First-principles data

We ran r2SCAN50 on BaSrLa₂CoTe₂O₁₂ (space group R3) and found that its calculated band gap is 8.1 eV.
When scandium silver selenide (ScAgSe₂) (space group P3̄m1) (+1.5% isotropic strain within the (101̄0) plane) is calculated with AM05 (remark: doubtful), the mean electron effective mass is 0.44 m_e.
When In₄Te₂SeS (space group R3m) (+2.25% isotropic strain within the (0001) plane) is calculated with HSE06+D3, the calculated smallest direct gap is 0.647 eV, the energy relative to the unstrained cell is 7.163 meV/atom and the mean in-plane stress, positive in tension is 1.503 GPa.
When ZnNiO2 (space group Pmmm) is calculated with HSE06, the formation energy is -1.4 eV/atom.
We ran HLE16 on KAuSe₂O₈ (space group P1̄) (at the lattice parameters of KAuS₂O₈) and found that its hole mass (harmonic mean over directions) is 2.881 m_e.
We ran PET-OMat-S (machine-learned potential) on Ga₂Al₂NP₃ (space group Cm) and found that its volume is 18 Å³/atom.
When InGa5P2Bi4 (space group P3m1) is calculated with GGA-PBEsol, the formation energy is 0.0 eV/atom.
When TiNbO4 (space group I-4m2) (+6.75% shear strain between [100] and [001]) is calculated with GGA-PBEsol, the calculated band gap is 0.0 eV.
When barium rhodium boride (BaRh₂B₂) (space group I4/mmm) is calculated with r²SCAN, the calculated band gap is 0.0 eV.
When barium lead zirconium oxide (BaPbZr₂O₆) (space group Pmm2) is calculated with r²SCAN, the volume is 15 Å³/atom.
When Hf4Si2CN (space group P-3m1) is calculated with SevenNet-0 (machine-learned potential), the shear modulus (Hill average) is 67.72 GPa, the Young's modulus (Hill average) is 178.7 GPa, the elastic constant C11 is 243.1 GPa, the elastic constant C12 is 122.4 GPa, the elastic constant C13 is 133.0 GPa and the elastic constant C33 is 224.1 GPa.
We ran HSE06 on magnesium mercury zinc telluride (MgHgZn₃Te₅) (space group Imm2) and found that its formation energy is -0.6 eV/atom.
We ran r²SCAN on BaCaMg₄Bi₄ intermetallic (space group Cmme) and found that its mean electron effective mass is 0.34 m_e.
When cesium sodium zinc fluoride (Cs₂NaZnF₆) (space group Fm3̄m) (+0.5% isotropic strain within the (111) plane) is calculated with HSE06 (remark: doubtful: the average over energy may be far from the value at the Fermi level itself, and can even change the other way), the density of states within about 0.2 eV of the Fermi level is 0.851 states/eV per atom.
When tantalum palladium telluride (TaPdTe₄) (space group Cm) (-1% isotropic strain within the (100) plane) is calculated with rev-vdW-DF2, the density of states within about 0.2 eV of the Fermi level is 0.563 states/eV per atom, the energy relative to the unstrained cell is 1.703 meV/atom and the mean in-plane stress, positive in tension is -1.022 GPa.
As measured, ScFeGe (P-62m) has an ordered moment of 0.53 μB (for Fe, at 4 K, by neutron diffraction, on a single crystal). When scandium iron germanide (ScFeGe) (space group I4/mmm) (moments aligned ferromagnetically) is calculated with SOGGA11, the density of states within about 0.4 eV of the Fermi level is 0.734 states/eV per atom, the spin polarisation near the Fermi level is -17.12 % and the largest spin moment on one atom is 0.357 μB.